First-principles data

| formula | symmetry | system | expt. | functional | remark | result |
|---|---|---|---|---|---|---|
| SbGa3N3As | P3m1 | - | - | PBEsol | - | N(E) within ~0.2 eV of EF 0.234 states/eV per atom; stiffness matrix element C11 137.7 GPa; stiffness matrix element C12 86.22 GPa; stiffness matrix element C13 24.23 GPa; stiffness matrix element C33 45.35 GPa; stiffness matrix element C44 -3.15 GPa |
| MoRhP | P-62m | - | - | PBEsol | - | N(E) within ~0.2 eV of EF 0.455 states/eV per atom; GH 123.6 GPa; Hill Young's modulus EH 321.7 GPa; stiffness matrix element C11 439.0 GPa; stiffness matrix element C12 242.5 GPa; stiffness matrix element C13 166.0 GPa |
| MoSi2-type Cr2Al | - | +1.6% equibiaxial strain in (110) | - | HSE06 | - | N(E) within ~0.2 eV of EF 0.459 states/eV per atom; average vF 4.966 10⁵ m/s; strain-induced change in total energy 8.216 meV/atom; average in-plane normal stress (+ tensile, − compressive) 6.480 GPa |
| Sc4TiN4 | I4/m | - | - | r2SCAN | - | N(E) within ~0.2 eV of EF 0.412 states/eV per atom |
| Zr2NbSb | Ama2, #40 | - | - | HSE06 | - | N(E) within ~0.2 eV of EF 0.998 states/eV per atom |
| PtPdAg4 | Pmmm, #47 | - | - | r2SCAN | - | N(E) within ~0.2 eV of EF 0.273 states/eV per atom |
| AgZn2Ga | R3m, #160 | +3.38% [1-100]/[11-20] shear strain | - | HSE06 | - | N(E) within ~0.2 eV of EF 0.274 states/eV per atom; average vF 10.16 10⁵ m/s; strain-induced change in total energy 1.247 meV/atom; shear stress 0.473 GPa |
| Nb3Pt4 | I4/mmm | - | - | HSE06 | - | N(E) within ~0.2 eV of EF 0.424 states/eV per atom |
| Nb4C2SeSTe2 | Cm, #8 | - | - | vdW-DF-C09 | - | N(E) within ~0.2 eV of EF 0.176 states/eV per atom |
| ZrTa2VSi2 | Cm | - | - | mBEEF | - | N(E) within ~0.2 eV of EF 0.712 states/eV per atom |
| Sm2ZnGa | P4/mmm, #123 | - | - | PBEsol | - | N(E) within ~0.2 eV of EF 4.025 states/eV per atom; average vF 0.720 10⁵ m/s; spin polarization P close to the Fermi level 86.06 %; GH 27.26 GPa; Hill Young's modulus EH 68.28 GPa; stiffness matrix element C11 64.27 GPa |
| W5Ti3 | Pm, #6 | - | - | LDA | - | N(E) within ~0.2 eV of EF 1.014 states/eV per atom |
| Ti3Cu4 | I4/mmm, #139 | -1% strain applied along the [001] axis | unstrained Ti3Cu4 (I4/mmm): ordered moment = 0.17 μB (single crystal, for Ti, 5 K, single-crystal neutron diffraction) | HISS | - | N(E) within ~0.2 eV of EF 0.304 states/eV per atom; spin polarization P close to the Fermi level 4.57 %; largest on-site spin moment 0.684 Bohr magnetons; strain-induced change in total energy 0.663 meV/atom; σ_uniaxial (tensile > 0) -1.498 GPa |
| ZrAgGa2 | P4/mmm, #123 | - | - | r2SCAN | - | N(E) within ~0.2 eV of EF 0.330 states/eV per atom |
| Ti3Zn2Ga | P4/mmm, #123 | +1.5% biaxial strain in (001), no Poisson relaxation | - | r2SCAN+SOC | - | N(E) within ~0.2 eV of EF 0.927 states/eV per atom; strain-induced change in total energy 5.452 meV/atom; average in-plane normal stress (+ tensile, − compressive) 3.582 GPa |
| ZnGa2 | Fm-3m | - | - | optB88-vdW | doubtful | N(E) within ~0.2 eV of EF 0.353 states/eV per atom; average vF 13.33 10⁵ m/s |